Simulation summary

HSE06 hybrid DFT predicts that cubic cadmium indium sulfide has a net spin moment of 0.00 μ_B/atom. HSE06 hybrid DFT predicts that rhombohedral lithium nitrate (space group R3̄c, #167) has a computed minimum direct energy gap of 5.58 eV. r2SCAN meta-GGA gives La5B2N6 (space group C2/m) a calculated density of 6.57 g cm⁻³, an E_compound − E_competing phases of -7 meV/atom, a cohesive energy per atom of 6.21 eV per atom and a N(EF) of 0.09 per eV per atom. Experimentally, La5B2N6 (monoclinic) has a density of 6.55 g/cm³ (X-ray density). HSE06 hybrid DFT predicts that orthorhombic Li₃GaSiO₅ (space group Pna2₁, #33) has a static k value of 6.4. Boltzmann equation in the hybrid HSE06 gives CaAlSiO4F (space group C2/c) a ratio of coherences' conductivity κC to total lattice thermal conductivity at 300 K (Boltzmann equation, HSE06) of 9.07 %, a κL,max/κL,min at 300 K (HSE06, BTE) of 1.65, a lowest directional lattice thermal conductivity at 300 K from the Boltzmann transport equation with HSE06 of 5.40 W m⁻¹ K⁻¹, a mean relative phonon linewidth at 300 K (HSE06) of 1.9 % and a directionally averaged HSE06 κL at 300 K of 7.27 W m⁻¹ K⁻¹. r2SCAN meta-GGA predicts that orthorhombic Ti₃W₂MoB₄ (space group Amm2, #38) has a formation energy of -0.68 eV per atom. r2SCAN meta-GGA gives MnFe7 (space group Pmmm) a bulk elastic modulus of 155 GPa. HSE06 hybrid DFT gives AgCuGa2Te2Se2 (space group C2) a computed band-gap energy of 1.19 eV. r2SCAN meta-GGA predicts that BaTi5O11 (space group P21/c) has a net spin moment of 0.00 μ_B/atom. r2SCAN meta-GGA gives cubic Y₄Si₃ (space group I4̄3d, #220) a calculated density of 4.29 g cm⁻³, an E_compound − E_competing phases of 6 meV/atom, a cohesive energy per atom of 5.18 eV per atom and a N(EF) of 0.07 per eV per atom. HSE06 hybrid DFT gives triclinic sodium orthotitanate (space group P1̄, #2) a computed minimum direct energy gap of 5.01 eV. PBE0 predicts that hexagonal lithium peroxide (space group P6₃/mmc, #194) has a volume of 8.0 Å³ per atom. In experiments on it, the volume is 8.47 Å³/atom (diffraction). r2SCAN meta-GGA gives trigonal platinum ditelluride (space group P3̄m1, #164) (no spin) a formation energy of -0.43 eV per atom. In experiments on PtTe2 (P-3m1), the formation enthalpy is -14 kcal/mol (298 K). r2SCAN meta-GGA predicts that MnFeB2 (space group Amm2) has a net spin moment of 1.10 μ_B/atom. In the lab, MnFeB2 (alloy, Pnma) shows a saturation moment per atom of 0.6816 μB (magnetometry). HSE06 hybrid DFT predicts that rhombohedral lanthanum iron borate (space group R32, #155) (temperature: 600) (remark: without scattering by spins) has a κL along the highest-κL direction (BTE, HSE06, 600 K) of 2.41 W m⁻¹ K⁻¹, a direction-averaged LTC in the isotopically pure limit at 600 K (phonon BTE at the HSE06 level) of 2.32 W m⁻¹ K⁻¹, a κph(600 K) along a from HSE06 Boltzmann transport calculations of 2.41 W m⁻¹ K⁻¹, a κph,b (600 K, HSE06 BTE) of 2.41 W m⁻¹ K⁻¹ and a c-axis κl at T = 600 K obtained by solving the BTE at the HSE06 level of 2.07 W m⁻¹ K⁻¹. r2SCAN meta-GGA gives monoclinic Zn₄V₂O₉ (space group P2₁, #4) a bulk elastic modulus of 111 GPa. r²SCAN+rVV10 predicts that AgMg2InSe4 (space group Pmn21) has a net spin moment of 0.00 μ_B/atom. r²SCAN+rVV10 gives rhombohedral ordered SnTe₀.₈₇₅S₀.₁₂₅ (space group R3m, #160) a bulk elastic modulus of 37 GPa. HSE06 with spin-orbit coupling where it matters, averaged at 300 K, over all directions gives InGeSe (space group R-3m) (carriers: holes) an average effective mass of holes with the HSE06 hybrid functional of 0.42 m₀. HSE06 hybrid DFT gives cubic Sm₂Mn₂O₇ (space group Fd3̄m, #227) (remark: 4f levels left out) a computed band-gap energy of 2.45 eV. r2SCAN meta-GGA gives Ruddlesden-Popper Sr3Mo2O7 (space group I4/mmm) a spectral width of the transparent region above the lowest plasmon frequency of 0.15 eV, a C* value in CIELAB colour space of 56, a color coordinate L* of 63, a red–green coordinate a* of 19, a CIE b* of 53 and a minimum plasma frequency over polarization directions of 0.57 eV. r2SCAN meta-GGA predicts that orthorhombic TaNb₂Mo₂ (space group Cmcm, #63) has a volume of 16.9 Å³ per atom. r2SCAN meta-GGA gives hexagonal SrZn₅ (space group P6/mmm, #191) a net spin moment of 0.00 μ_B/atom. r2SCAN meta-GGA gives the (011̄4) surface of trigonal MgZr₅Ru₆ (space group P3̄m1, #164) a surface formation energy of 2.36 J/m2.